DFT results

crystal & space group & system & theory & cell volume per atom [Å3/atom] & lab value \\
\hline
Ti$_{3}$V$_{3}$C$_{2}$N$_{4}$ & C2/m, monoclinic & -2.4% isotropic strain within the (001) plane & DFT-PBE & 9.0 & - \\
InGa$_{2}$P$_{3}$ & Cmc2$_{1}$, orthorhombic & - & GFN1-xTB (tight binding) & 23.4 & - \\
Ba$_{2}$SrTi$_{3}$O$_{9}$ & Cmmm, orthorhombic & +3% isotropic strain within the (001) plane & DFT-PBEsol & 12.8 & - \\
BeHg$_{3}$Zn$_{2}$Te$_{6}$ & Cm, monoclinic & - & DFT-PBEsol & 30.0 & - \\
CsAgO & I4/mmm, tetragonal & +2% isotropic strain within the (001) plane & DFT-PBE & 29.2 & unstrained CsAgO (I4/mmm): volume = 26.96 Å³/atom (diffraction) \\
MnAlF$_{5}$ & Cmcm, orthorhombic & FM spin arrangement & DFT-PBEsol & 12.2 & MnAlF5 (Cmcm): volume = 12.03 Å³/atom (diffraction) \\
rock-salt AgF & Fm-3m & - & DFT-PBEsol & 14.6 & volume = 14.89 Å³/atom (diffraction) \\
RuNiSi & F$\bar{4}$3m, cubic & - & DFT-PBE & 14.0 & - \\